Calculated properties

Compound	Space group	Case	Method	Remark	Result	measured
Ti2WPt3	P3m1	at 3 GPa	DFT (r2SCAN)	doubtful: the average over energy may be far from the value at the Fermi level itself, and can even change the other way	density of electronic states g(E) within roughly 0.2 eV on either side of the Fermi level 0.697 states/eV per atom	-
EuNi2In2	C2/m	-	TASK	-	density of electronic states g(E) within roughly 0.2 eV on either side of the Fermi level 0.928 states/eV per atom; electron spin polarization in an energy window around E_F 43.60 %; maximum spin magnetic moment on a single atom 6.542 μB	-
delafossite PdCoO2	R-3m	-	AM05	-	density of electronic states g(E) within roughly 0.2 eV on either side of the Fermi level 0.256 states/eV per atom; average electron speed at the Fermi level 3.470 10⁵ m/s	-
Ti3MnPd4	P4/mmm	-2.4% biaxial strain in the (001) plane, other dimensions held	DFT (r2SCAN)	-	density of electronic states g(E) within roughly 0.2 eV on either side of the Fermi level 0.527 states/eV per atom; strain energy per atom 22.49 meV/atom; average in-plane stress (tensile positive) -10.57 GPa	-
Ti3S2Se2Te2	P3m1	-	rev-vdW-DF2	-	density of electronic states g(E) within roughly 0.2 eV on either side of the Fermi level 0.420 states/eV per atom	-
InGa2B2Bi5	R3m	-	SCAN+rVV10	-	density of electronic states g(E) within roughly 0.2 eV on either side of the Fermi level 0.181 states/eV per atom	-
TiNiGe	P-62m	at 5 GPa	N12	-	density of electronic states g(E) within roughly 0.2 eV on either side of the Fermi level 0.637 states/eV per atom	-
TiRu2MoN4	P-3m1	at 12 GPa	DFT (PBEsol)	-	density of electronic states g(E) within roughly 0.2 eV on either side of the Fermi level 0.736 states/eV per atom	-
HfNbSeTe3	Pm	-	rVV10	-	density of electronic states g(E) within roughly 0.2 eV on either side of the Fermi level 0.564 states/eV per atom; modulus of rigidity (Hill average) 21.26 GPa; modulus of elasticity (Hill average) 52.62 GPa; polycrystalline Poisson's ratio ν (Hill average) 0.237	-
Co2Au2GaSb	P-6m2	-	AM05	-	density of electronic states g(E) within roughly 0.2 eV on either side of the Fermi level 0.774 states/eV per atom	-
MnB	Cmcm	-	DFT (r2SCAN)	-	density of electronic states g(E) within roughly 0.2 eV on either side of the Fermi level 0.324 states/eV per atom; average electron speed at the Fermi level 3.365 10⁵ m/s; electron spin polarization in an energy window around E_F 10.93 %; maximum spin magnetic moment on a single atom 2.288 μB	-
Y6Ga2N	Fm-3m	-	vdW-DF-cx	-	density of electronic states g(E) within roughly 0.2 eV on either side of the Fermi level 0.658 states/eV per atom	-
Nb8Au	I4/mmm	+2% biaxial strain in the (001) plane, other dimensions held	OFR2	-	density of electronic states g(E) within roughly 0.2 eV on either side of the Fermi level 0.952 states/eV per atom	-
CoRuAs	F-43m	-	MS-B86bl	-	density of electronic states g(E) within roughly 0.2 eV on either side of the Fermi level 1.246 states/eV per atom; average electron speed at the Fermi level 3.575 10⁵ m/s; maximum spin magnetic moment on a single atom 0.001 μB	-
AuF2	Cmce	-	DFT (r2SCAN)	doubtful: a missing or small moment may come from starting with too little spin, or none	density of electronic states g(E) within roughly 0.2 eV on either side of the Fermi level 0.446 states/eV per atom	-
Ti2Nb3MoC4	P3m1	-	rMS-RPBEl	-	density of electronic states g(E) within roughly 0.2 eV on either side of the Fermi level 0.756 states/eV per atom	-
ScZr4TiPb4	P4/m	-	DFT (r2SCAN)	-	density of electronic states g(E) within roughly 0.2 eV on either side of the Fermi level 0.878 states/eV per atom; modulus of rigidity (Hill average) 51.46 GPa; modulus of elasticity (Hill average) 131.3 GPa; elastic stiffness constant C11 156.8 GPa; elastic stiffness constant C12 68.83 GPa; elastic stiffness constant C13 70.51 GPa	-
V5WFe4	P4/mmm	-	rVV10	doubtful	density of electronic states g(E) within roughly 0.2 eV on either side of the Fermi level 1.166 states/eV per atom; electron spin polarization in an energy window around E_F 46.51 %	-
V2S3	R-3c	-	rSCAN	-	density of electronic states g(E) within roughly 0.2 eV on either side of the Fermi level 0.619 states/eV per atom	-
Se	Pm-3m	-	DFT (PBEsol)	-	density of electronic states g(E) within roughly 0.2 eV on either side of the Fermi level 0.499 states/eV per atom; average electron speed at the Fermi level 15.81 10⁵ m/s	-
Ti2Cu2WRu3	P4mm	-	r²SCAN+SOC	-	density of electronic states g(E) within roughly 0.2 eV on either side of the Fermi level 0.627 states/eV per atom	-
FeCoIn	I4mm	-	DFT (PBEsol)	-	density of electronic states g(E) within roughly 0.2 eV on either side of the Fermi level 0.751 states/eV per atom; average electron speed at the Fermi level 3.434 10⁵ m/s; electron spin polarization in an energy window around E_F -49.48 %; modulus of rigidity (Hill average) 58.38 GPa; modulus of elasticity (Hill average) 154.3 GPa; elastic stiffness constant C11 188.2 GPa	-
ReRuIr4	P2/m	-	DFT-LDA	-	density of electronic states g(E) within roughly 0.2 eV on either side of the Fermi level 0.773 states/eV per atom	-
PtNi3	I4/mmm	-	optB88-vdW	-	density of electronic states g(E) within roughly 0.2 eV on either side of the Fermi level 1.592 states/eV per atom; electron spin polarization in an energy window around E_F -64.74 %; maximum spin magnetic moment on a single atom 0.674 μB	-
Sr2Pt3CdSb4	P-4m2	-	MS1	-	density of electronic states g(E) within roughly 0.2 eV on either side of the Fermi level 0.268 states/eV per atom	-
MnTe2	Cmce	-1.6% biaxial strain in the (001) plane	DFT-LDA	-	density of electronic states g(E) within roughly 0.2 eV on either side of the Fermi level 0.657 states/eV per atom; electron spin polarization in an energy window around E_F -39.88 %; maximum spin magnetic moment on a single atom 2.204 μB; strain energy per atom 2.669 meV/atom; average in-plane stress (tensile positive) -1.091 GPa	unstrained MnTe2 (Pa-3): ordered moment = 4.28 μB (for Mn, 4 K, neutron diffraction)
Pd2Ag	I4/mmm	-	hybrid DFT (HSE06)	-	density of electronic states g(E) within roughly 0.2 eV on either side of the Fermi level 0.372 states/eV per atom; average electron speed at the Fermi level 8.708 10⁵ m/s	-
CoIr4Zn	P4/mmm	-	vdW-DF2	-	density of electronic states g(E) within roughly 0.2 eV on either side of the Fermi level 0.976 states/eV per atom; electron spin polarization in an energy window around E_F 2.18 %; maximum spin magnetic moment on a single atom 1.233 μB	-
Hf2N	I41/amd	-	SCAN+rVV10	-	density of electronic states g(E) within roughly 0.2 eV on either side of the Fermi level 0.416 states/eV per atom	-
Au2In2Sb	P-3m1	+2% biaxial strain in the (0001) plane, other dimensions held	DFT (r2SCAN)	doubtful	density of electronic states g(E) within roughly 0.2 eV on either side of the Fermi level 0.384 states/eV per atom	-
SrNi2P2	I4/mmm	-1.2% biaxial strain in the (110) plane	rSCAN	-	density of electronic states g(E) within roughly 0.2 eV on either side of the Fermi level 0.590 states/eV per atom	-
alpha-ThSi2-type LaSi2	-	-	DFT (r2SCAN)	-	density of electronic states g(E) within roughly 0.2 eV on either side of the Fermi level 0.432 states/eV per atom	-